DFT results

Compound; Symmetry; Case; expt.; Functional; Remark; Result
Fr2KAgF6; Fm-3m; F_i[0], 30-atom cell; -; r2SCAN+D4; -; D(E) averaged from about 0.4 eV below to about 0.4 eV above EF 0.642 states/eV per atom
TiW2Mo4Al; R-3m; Ta_Mo (next to 1 Al, 3 Ti and 4 W), 1 in 16; -; HSE06; -; D(E) averaged from about 0.4 eV below to about 0.4 eV above EF 0.639 states/eV per atom
delafossite PdCoO2; R-3m; -; -; PBEsol; -; D(E) averaged from about 0.4 eV below to about 0.4 eV above EF 0.317 states/eV per atom
TiCu2Al; Fm-3m; V substituting for Ti, 1 in 8; -; r2SCAN+rVV10; -; "D(E) averaged from about 0.4 eV below to about 0.4 eV above EF 0.434 states/eV per atom; spin polarization around the Fermi energy 14.36 %; total magnetic moment per cell 1.925 μ_B; largest on-site spin moment 2.094 μ_B"
D019 Mg3Y; -; H_i[0], 24-atom cell; -; rSCAN; -; D(E) averaged from about 0.4 eV below to about 0.4 eV above EF 0.644 states/eV per atom
Ca2Pt4CuGe3; P-4m2; Va_Ge[0] (5-fold site), 30-atom cell; -; AM05; -; D(E) averaged from about 0.4 eV below to about 0.4 eV above EF 0.481 states/eV per atom
Y2HfP3; P-3m1; He_i[0], 24-atom cell; -; HSE06; -; D(E) averaged from about 0.4 eV below to about 0.4 eV above EF 0.196 states/eV per atom
Pd6AuSn12; R-3; Au_Sn[0] (4-fold site), 38-atom cell; -; r2SCAN+rVV10; -; D(E) averaged from about 0.4 eV below to about 0.4 eV above EF 0.422 states/eV per atom
Hf2NiAl3; R-3m; Va_Ni[0], 24-atom cell; -; r2SCAN; -; D(E) averaged from about 0.4 eV below to about 0.4 eV above EF 0.767 states/eV per atom
Hf3Ti3VN7; R3m; Mo substituting for Hf (site 1 of 3), 16.7% Mo; -; r2SCAN+D3(BJ)-ATM+SOC; -; D(E) averaged from about 0.4 eV below to about 0.4 eV above EF 0.452 states/eV per atom
ordered SrPd2P0.5Sb1.5; P-4m2; Te_P, 1 in 4; -; HSE06; -; D(E) averaged from about 0.4 eV below to about 0.4 eV above EF 0.384 states/eV per atom
La3Rh9P2; P-3m1; S substituting for P, 1 in 4; -; OFR2; -; D(E) averaged from about 0.4 eV below to about 0.4 eV above EF 0.594 states/eV per atom
Na2CrMoO4; P2/m; Sb_Mo, 1 in 4; -; r2SCAN+rVV10; doubtful: the cells may be in different spin or electronic states, so their differences needn't come from the stated change; "D(E) averaged from about 0.4 eV below to about 0.4 eV above EF 0.029 states/eV per atom; spin polarization around the Fermi energy 18.81 %; total magnetic moment per cell 17 μ_B"
Heusler NbCo2Al; -; -; ordered moment 0.67 μB (for Co); mBEEF; -; "D(E) averaged from about 0.4 eV below to about 0.4 eV above EF 0.229 states/eV per atom; largest on-site spin moment 1.167 μ_B"
IrPt3Si4; Pm; Ag_Pt (site 3 of 3), 16.7% Ag; -; HSE06; -; D(E) averaged from about 0.4 eV below to about 0.4 eV above EF 0.178 states/eV per atom
WRu3Si2; P4/mmm; -; -; r2SCAN; -; D(E) averaged from about 0.4 eV below to about 0.4 eV above EF 0.397 states/eV per atom
CaLa2Zn3; P4/mmm; Li_Zn (next to 4 Ca and 4 La), 1 in 12; -; HSE06; -; D(E) averaged from about 0.4 eV below to about 0.4 eV above EF 0.650 states/eV per atom
ordered Ti2Mo0.5W0.5SeTe5; Cm; -; -; HSE12; -; D(E) averaged from about 0.4 eV below to about 0.4 eV above EF 0.399 states/eV per atom
Mg4LaY; F-43m; In_Mg, 1 in 32; -; PBEsol; -; D(E) averaged from about 0.4 eV below to about 0.4 eV above EF 1.038 states/eV per atom
Cr23C6; Fm-3m; -; -; LDA (VWN); -; D(E) averaged from about 0.4 eV below to about 0.4 eV above EF 0.861 states/eV per atom
CoAl2; P4/mmm; Al_i[0], 24-atom cell; -; HSE12; -; D(E) averaged from about 0.4 eV below to about 0.4 eV above EF 0.302 states/eV per atom
Sn2Ge3C; Cm; Al_Ge (next to 1 Ge and 3 Sn), 1 in 18; -; r2SCAN+SOC; -; D(E) averaged from about 0.4 eV below to about 0.4 eV above EF 0.090 states/eV per atom
δ-Al3Ni2; -; Sn_Al (11-fold site), 1 in 18; -; HSE06; -; D(E) averaged from about 0.4 eV below to about 0.4 eV above EF 0.210 states/eV per atom
cubic titanium(IV) carbide; -; Mg_Ti, 1 in 27; -; r2SCAN; -; D(E) averaged from about 0.4 eV below to about 0.4 eV above EF 0.181 states/eV per atom